Simulation summary

| crystal | symmetry | measured | functional | remark | calculated bandgap energy [eV] |
|---|---|---|---|---|---|
| BN | P-6m2 | optical gap = 6.04 eV (deep-UV cryogenic micro-photoluminescence of the exciton) | HSE06 | - | 5.67 |
| GdWN3 | P21/m | - | HSE06 | - | 2.77 |
| Hg2ZnS3 | Cmc21 | - | GW (G₀W₀@r²SCAN) | - | 1.27 |
| ScRu2Be2 | P4/mbm | - | r2SCAN | - | 0.07 |
| La5BiAs4 | I4/mmm | - | HSE06 | - | 0.00 |
| Rb2NaAmI6 | R-3m | - | HSE06 | - | 1.73 |
| Ce3CBi | Pm-3m | - | r2SCAN | - | 0.00 |
| Rb3TaTe2S2 | Fmm2 | - | HSE06 | - | 2.52 |
| CaNiRu | Imma | - | HSE06 | - | 0.00 |
| V7O13 | P1 | - | r²SCAN+U | - | 0.17 |
| langbeinite-type K2Zn2Be3F12 | - | - | HSE06 | - | 8.24 |
| HfNi6Sn | P4/mmm | - | HSE06 | - | 0.00 |
| Ba2AuP3 | Fmmm | - | HSE06 | - | 0.00 |
| ScI2Br | Immm | - | HSE06 | - | 2.59 |
| AgScSe2 | P-3m1 | - | GW (G₀W₀@r²SCAN) | - | 1.73 |
| Sn3Sb8 | R-3m | - | r²SCAN+rVV10 | - | 0.00 |
| NaTlIrF6 | P-31c | - | HSE06 | - | 1.91 |
| OsO2F3 | Pc | - | HSE06 | - | 2.35 |
| Cs3Au3Tl | C2/m | - | r2SCAN | - | 0.00 |
| Sc4Ru3Au | P4/mmm | - | r2SCAN | - | 0.00 |
| Cs2C2O4 | P21/c | - | r2SCAN | - | 4.68 |
| Sc2MgZr3 | Cmcm | - | r2SCAN | - | 0.00 |
| ZrTa6C3S6 | C2/m | - | HSE06 | - | 0.00 |
| NiSb3(PO4)6 | R3 | - | HSE06 | - | 2.49 |
| ZrPdP | Pnma | - | r2SCAN | - | 0.00 |
| perovskite CsCaH3 | Pm-3m | - | HSE06 | - | 4.30 |
| CsAl(SeO4)2 | C2/m | - | HSE06 | - | 5.62 |
| Mg2SnGeP4 | I-4 | - | HSE06 | - | 2.27 |
| Na3Dy2AcTe6 | C2/m | - | HSE06 | 4f levels left out | 2.01 |
| Mn2O(PO4) | C2/c | - | HSE06 | - | 1.99 |
| Li2CaNpS4 | I-4m2 | - | HSE06 | - | 2.35 |
| silver phosphate | P-43n | - | HSE06 | - | 1.77 |